Calculated properties

rev-vdW-DF2 run on alpha-GeSe [Pnma] finished: calculated energy band gap = 0.61 eV; vs observed: band gap 1.08 eV (powder, optical reflectance)
DFT (LDA) run on PtNi4 (110) [I4/m], 8.0 Å film finished: calculated energy band gap = 0.00 eV
DFT (r2SCAN) run on Mg2Sc2Pt3 (10-11) [R-3m], 11.6 Å film finished: calculated energy band gap = 0.00 eV
HISS+SOC run on SrPt2InSb (010) [P2_1/m], 4.5 Å film finished: calculated energy band gap = 0.00 eV
DFT (LDA) run on Ga2S3 [Cmc21], sheet, 1 layer finished: calculated energy band gap = 1.84 eV; vs observed: bulk Ga2S3 (Cc): band gap 3.2 eV
hybrid DFT (HSE06) run on V16ON [Cmmm] finished: calculated energy band gap = 0.00 eV
PBEsol+DMFT run on RuCoNi2 (11-20) [R-3m], 3.8 Å film finished: calculated energy band gap = 0.00 eV
hybrid DFT (HSE06) run on vacancy-ordered double perovskite K2TiCl6 (111), 11.2 Å film finished: calculated energy band gap = 3.62 eV
GW (G₀W₀@r2SCAN) run on ScSCl [Pmmn] finished: calculated energy band gap = 3.86 eV
hybrid DFT (HSE06) run on HfTiN [C2/m] finished: calculated energy band gap = 0.00 eV
hybrid DFT (HSE06) run on Pt5PdCu4 [P4/mmm], (101) surface, 10.8 Å film finished: calculated energy band gap = 0.00 eV
HISS run on ScHfCo2 (110) [P4/mmm], 6.6 Å film finished: calculated energy band gap = 0.00 eV